Computed values

## InGaP2 (P3m1)
DFT (PBEsol) results
remark: without LO-TO splitting
highest optical phonon frequency at Γ: 353 1/cm
observed: InGaP2 (alloy, F-43m): highest zone-centre phonon 372 cm⁻¹ (infrared transmission)